DFT results

When TaNbPdNi in P4mm is calculated with r²SCAN, the lattice parameter a is 3.210 angstrom, the c is 5.984 angstrom, the D_calc is 11.82 g/cm³ and the average nearest-neighbour interatomic distance is 2.639 angstrom. We ran GGA-PBEsol on Cs2TiF4Cl2 in C2/m (at 2 GPa) and found that its lattice parameter a is 10.61 angstrom, its cell length b is 6.754 angstrom, its c is 6.758 angstrom, its D_calc is 4.104 g/cm³, its average nearest-neighbour interatomic distance is 2.263 angstrom and its min. Ti–1NN distance is 1.857 angstrom. We ran r²SCAN on ordered Mg0.125Zn0.875O in P3m1 and found that its lattice parameter a is 6.478 angstrom, its c is 5.200 angstrom, its D_calc is 5.361 g/cm³, its average nearest-neighbour interatomic distance is 1.968 angstrom and its mean interatomic distance between oxygen and its 4 nearest neighbouring atoms is 1.972 angstrom. We ran r²SCAN on ordered Ge0.7Si0.3 in Imm2 and found that its lattice parameter a is 3.957 angstrom, its cell length b is 3.957 angstrom, its c is 27.96 angstrom, its D_calc is 4.494 g/cm³ and its average nearest-neighbour interatomic distance is 2.414 angstrom. Measurements on Ca4Bi6O13 (Amm2) find a = 7.231 Å (powder X-ray diffraction, on the paper's own axes). When Ca4Bi6O13 in Amm2 (at 10 GPa) is calculated with HSE06, the lattice parameter a is 7.050 angstrom, the cell length b is 16.58 angstrom, the c is 5.728 angstrom, the D_calc is 8.049 g/cm³, the average nearest-neighbour interatomic distance is 2.114 angstrom and the min. O–1NN distance is 2.010 angstrom. When Ba2Ni3 in P-3m1 is calculated with r²SCAN, the lattice parameter a is 4.166 angstrom, the c is 9.253 angstrom, the D_calc is 5.380 g/cm³, the average nearest-neighbour interatomic distance is 2.540 angstrom and the mean interatomic distance between nickel and its 6 nearest neighbouring atoms is 2.435 angstrom. We ran HSE06 on ordered Al0.5In0.5GaS2Se in P1 and found that its lattice parameter a is 6.666 angstrom, its cell length b is 6.684 angstrom, its c is 6.757 angstrom, its D_calc is 3.864 g/cm³, its average nearest-neighbour interatomic distance is 2.328 angstrom and its min. Se–1NN distance is 2.320 angstrom. When SrNiTeO6 in P312 (+2.4% biaxial strain in the (0001) plane) is calculated with r²SCAN, the lattice parameter a is 5.132 angstrom, the c is 5.339 angstrom, the D_calc is 5.044 g/cm³, the average nearest-neighbour interatomic distance is 1.972 angstrom, the min. Sr–1NN distance is 2.535 angstrom and the maximum first-shell Sr–neighbour separation r_max is 2.535 angstrom. When Mn3SnGe2 in P6/mmm is calculated with r²SCAN, the lattice parameter a is 5.281 angstrom, the c is 4.016 angstrom, the D_calc is 7.340 g/cm³ and the average nearest-neighbour interatomic distance is 2.541 angstrom. When Ag3PS4 in P-43m (+1.5% biaxial strain in the (111) plane) is calculated with HSE06, the lattice parameter a is 5.646 angstrom, the D_calc is 4.457 g/cm³, the average nearest-neighbour interatomic distance is 2.251 angstrom, the min. Ag–1NN distance is 2.566 angstrom, the maximum first-shell Ag–neighbour separation r_max is 2.623 angstrom and the lattice strain perpendicular to the (111) planes is -1.634 %. When ordered ZrS1.5Te0.5 in P3m1 is calculated with r²SCAN+rVV10, the lattice parameter a is 3.744 angstrom, the c is 12.26 angstrom, the D_calc is 4.532 g/cm³ and the average nearest-neighbour interatomic distance is 2.621 angstrom. We ran r²SCAN on Mg2Rh3In in Cmmm and found that its lattice parameter a is 4.417 angstrom, its cell length b is 13.25 angstrom, its c is 3.145 angstrom, its D_calc is 8.521 g/cm³, its average nearest-neighbour interatomic distance is 2.692 angstrom and its min. Rh–1NN distance is 2.682 angstrom.